We ran r2SCAN+D3(BJ) on tetragonal Ti2SrBaO6 (P4mm) (remark: without LO-TO splitting) and found that its top zone-centre optical mode is 775 cm⁻¹.
We ran GGA-PBEsol on monoclinic GeSiO4 (P2) (remark: without LO-TO splitting) and found that its top zone-centre optical mode is 1090 cm⁻¹.
When TaSi3C4 (P3m1) is calculated with PET-MAD-S 1.6 (machine-learned potential) (remark: without LO-TO splitting), the top zone-centre optical mode is 857 cm⁻¹.
We ran PBE+D3(BJ) on hexagonal ReMoP2Cl2 (P-6m2) (remark: without LO-TO splitting) and found that its top zone-centre optical mode is 338 cm⁻¹.
We ran GGA-PBE on cubic Cd2RuLi (Fm-3m) (remark: without LO-TO splitting) and found that its top zone-centre optical mode is 317 cm⁻¹.
When tetragonal In2BP2As (I-4m2) is calculated with MACE-MPA-0 (machine-learned potential) (remark: without LO-TO splitting), the top zone-centre optical mode is 444 cm⁻¹.
When tetragonal TiBaO3 (+2% equibiaxial strain in (001)) is calculated with GGA-PBEsol (remark: without LO-TO splitting), the top zone-centre optical mode is 490 cm⁻¹. When unstrained TiBaO3 (tetragonal perovskite, P4mm) is measured, the highest zone-centre phonon is 520 cm⁻¹ (powder, 300 K, Raman spectroscopy).
We ran LDA on 1T-HfS2 (P-3m1) (remark: without LO-TO splitting) and found that its top zone-centre optical mode is 335 cm⁻¹. In experiments on it, the highest zone-centre phonon is 340.2 cm⁻¹ (1T, 300 K, Raman scattering).
We ran PET-OMat-S (machine-learned potential) on tetragonal Ge5HfN8 (I-4) (remark: without LO-TO splitting) and found that its top zone-centre optical mode is 839 cm⁻¹.
We ran LDA on rhombohedral GaAlO3 (R3c) (+2.4% equibiaxial strain in (0001)) (remark: without LO-TO splitting) and found that its top zone-centre optical mode is 688 cm⁻¹.
We ran PET-MAD-S 1.6 (machine-learned potential) on cubic CuOsYLu (F-43m) (remark: without LO-TO splitting) and found that its top zone-centre optical mode is 176 cm⁻¹.
We ran GGA-PBEsol on rhombohedral AlGaAs2 (R3m) (-2.4% equibiaxial strain in (0001)) (remark: without LO-TO splitting) and found that its top zone-centre optical mode is 380 cm⁻¹.
We ran LDA on B2 CoZr (Pm-3m) (remark: doubtful; without LO-TO splitting) and found that its top zone-centre optical mode is 193 cm⁻¹.
When monoclinic Mn4TiCaSi4 (C2/m) is calculated with PET-OMat-S (machine-learned potential) (remark: without LO-TO splitting), the top zone-centre optical mode is 460 cm⁻¹.
We ran PET-OMat-S (machine-learned potential) on PtCu5 (Pmmm) (remark: without LO-TO splitting) and found that its top zone-centre optical mode is 232 cm⁻¹.
When rhombohedral SnMgN2 (R-3m) is calculated with MACE-MPA-0 (machine-learned potential) (remark: without LO-TO splitting), the top zone-centre optical mode is 696 cm⁻¹.
When cubic Ga2YLaO6 (Fm-3m) is calculated with MACE-MPA-0 (machine-learned potential) (remark: without LO-TO splitting), the top zone-centre optical mode is 790 cm⁻¹.
When monoclinic BiAu2S3 (P21/c) is calculated with PET-OMat-S (machine-learned potential) (remark: without LO-TO splitting), the top zone-centre optical mode is 355 cm⁻¹.
We ran r²SCAN on orthorhombic AlInN2 (Pmc21) (remark: without LO-TO splitting) and found that its top zone-centre optical mode is 728 cm⁻¹.
When 3R-MoS2 (+1.5% equibiaxial strain in (0001)) is calculated with r2SCAN+rVV10 (remark: without LO-TO splitting), the top zone-centre optical mode is 461 cm⁻¹. Measurements on unstrained MoS2 (P63/mmc) find a highest zone-centre phonon of 470 cm⁻¹ (300 K, infrared reflectivity).
When monoclinic ZrHfO4 (Pc) is calculated with GGA-PBEsol (remark: without LO-TO splitting), the top zone-centre optical mode is 719 cm⁻¹.
When tetragonal Li3SbO4 (I4/mmm) (+1.6% equibiaxial strain in (001)) is calculated with GGA-PBEsol (remark: without LO-TO splitting), the top zone-centre optical mode is 709 cm⁻¹.
When monoclinic Sc2B3N5 (C2) is calculated with PET-MAD-S 1.6 (machine-learned potential) (remark: without LO-TO splitting), the top zone-centre optical mode is 1223 cm⁻¹.
We ran GFN1-xTB (tight binding) on Al3P2As (Imm2) (remark: without LO-TO splitting) and found that its top zone-centre optical mode is 402 cm⁻¹.